Calculated properties

formula	symmetry	theory	result	measured
Sr6Sn2O	P21/c	DFT-HSE06	calculated minimum vertical gap between the valence and conduction bands 0.63 eV	-
tetragonal LiInO<sub>2</sub>	I4<sub>1</sub>/amd	DFT-HSE06	calculated minimum vertical gap between the valence and conduction bands 4.17 eV; calculated E<sub>g</sub> (with SOC) 3.45 eV	band gap 4.0 eV (tetragonal, powder, UV-vis diffuse reflectance)